Calculated properties

PET-OMat-S (machine-learned potential) run on W4Mo3 (Fmmm), +0.5% biaxial strain in the (001) plane finished: volume per atom = 16.1 Å³/atom
r²SCAN+D3(BJ)-ATM run on CdZnSe2 (R3m) finished: volume per atom = 25.4 Å³/atom
PET-OMAD-S (machine-learned potential) run on CoNi3Si4 (Pm), +4.5% biaxial strain parallel to (010) finished: volume per atom = 11.8 Å³/atom
PBEsol run on SnSi5 (I-4m2) finished: volume per atom = 22.1 Å³/atom
PBE run on AuIn3 (P4/mmm) finished: volume per atom = 24.7 Å³/atom
PBEsol run on ZrTiN2 (R-3m), +3% biaxial strain in the (0001) plane finished: volume per atom = 10.9 Å³/atom
Stillinger-Weber (force field) run on Cd3Zn3STe5 (P3m1) finished: volume per atom = 29.5 Å³/atom
MACE-MPA-0 (machine-learned potential) run on beta1-Cu3Al, external pressure of 12 GPa finished: volume per atom = 11.6 Å³/atom
LDA run on SrCaO2 (R-3m), ε_[0001] = +2.4%, uniaxial finished: volume per atom = 14.9 Å³/atom
PBEsol run on Cr3MoO12 (P4mm) finished: volume per atom = 13.8 Å³/atom
PBE run on VCrCN (R3m), at 5 GPa finished: volume per atom = 8.7 Å³/atom
r2SCAN run on 3C-silicon carbide (F-43m), +0.75% biaxial strain parallel to (110) finished: volume per atom = 10.5 Å³/atom; vs experiment: unstrained SiC (F-43m): volume = 10.35 Å³/atom (diffraction)
PBE run on Ir5Sn7 (I4mm), -3% biaxial strain in the (001) plane finished: volume per atom = 19.8 Å³/atom
PBEsol run on MnP-type iron arsenide (Pnma), -3% biaxial strain parallel to (001) finished: volume per atom = 12.5 Å³/atom; vs experiment: unstrained FeAs (Pnma): volume = 13.81 Å³/atom (diffraction)
LDA run on PZT 50/50 (Pb2ZrTiO6) (P4mm) finished: volume per atom = 13.0 Å³/atom
PET-OMAD-S (machine-learned potential) run on CuPt-ordered InGaSb2 finished: volume per atom = 31.6 Å³/atom